DFT results

crystal  space group  functional  result  observed
CsCuCl2  P3221  HSE06  calculated Eg (direct) 3.46 eV  -
Ti₂O₃  Immm  PBEsol  E_f -3.02 eV atom⁻¹  Ti2O3 (s-A (low-temperature), R-3c): formation enthalpy -1520.8 kJ/mol (298 K)
Ca₂Hf₅O₁₂  P1̄  r2SCAN  magnetization M 0.00 μB/atom  -
KAl(SO4)2  R-3  HSE06  E_f -1.97 eV atom⁻¹  -
ScAu₂GaSi  I4mm  r2SCAN  ρ_calc 9.87 g/cm³; energy relative to competing phases 141 meV/atom; atomisation energy per atom 4.11 eV atom⁻¹; density of states at the Fermi energy 0.32 per eV per atom  -
CaIn₂P₂  P6₃/mmc  r2SCAN  ρ_calc 4.44 g/cm³; energy relative to competing phases -69 meV/atom; atomisation energy per atom 3.51 eV atom⁻¹  -
Li2CuAsO4  Pmn21  PBEsol  volume 10.9 A^3/atom  -
FeO  P-1  r2SCAN  largest atom-resolved magnetic moment 3.43 μ_B; magnetization 0.00 T; Fermi-level spin polarization magnitude 0.0 %; E(lowest non-FM order) − E(FM) -8 meV per magnetic atom  FeO (Fm-3m): ordered moment 4.03 μB (for Fe, for the composition Fe₀.₉₉O, at 8 K, by neutron diffraction, on a powder)
FePdIr₂O₆  Cmmm  r²SCAN+U  volume 11.2 A^3/atom  -
ScCr₂O₃Cl₃  Pmmn  r²SCAN+rVV10  E_f -2.46 eV atom⁻¹  -
Cs₃MnFe₂O₆  I4̄2d  r²SCAN+U  ρ_calc 5.02 g/cm³; energy relative to competing phases 52 meV/atom  -
InAlTe₃  C2/m  vdW-DF3-opt2  ρ_calc 5.15 g/cm³; energy relative to competing phases 64 meV/atom; density of states at the Fermi energy 0.32 per eV per atom  -
Nb2AlC MAX phase  P63/mmc  r²SCAN+rVV10  volume 14.5 A^3/atom  -
CuNbI6  P1  r²SCAN+rVV10  ρ_calc 5.44 g/cm³; energy relative to competing phases 12 meV/atom; atomisation energy per atom 2.89 eV atom⁻¹  -
NaV₂HSe₂  P4/mmm  r²SCAN+rVV10  largest atom-resolved magnetic moment 1.62 μ_B; magnetization 0.00 T; E(lowest non-FM order) − E(FM) -421.4 meV per magnetic atom  -
CdCr₂Te₄  Fd3̄m  r²SCANh  largest atom-resolved magnetic moment 3.26 μ_B; magnetization 0.35 T  -
Rb₂TiNbSe₆  Cm  r²SCAN+rVV10  ρ_calc 4.72 g/cm³; atomisation energy per atom 4.12 eV atom⁻¹; density of states at the Fermi energy 0.41 per eV per atom  -
La3NbSn5  P63/mcm  r2SCAN  volume 27.9 A^3/atom  -
ThCoSn  P-62m  r2SCAN  rigidity modulus 52 GPa; E 137 GPa  -
Zn2PN3  Cmc21  PBE  volume 10.8 A^3/atom  -
(C₄H₈O₂)(Cl₂)  C2/m  r2SCAN  volume 10.7 A^3/atom  -
K2SiH6  Fm-3m  PBE  ρ_calc 1.54 g/cm³; energy relative to competing phases -55 meV/atom; atomisation energy per atom 2.39 eV atom⁻¹  -
Ni₂SeS  P4̄m2  r2SCAN  magnetization M 0.00 μB/atom  -
NaCrH₄  P2₁/c  r2SCAN  magnetization M 0.00 μB/atom  -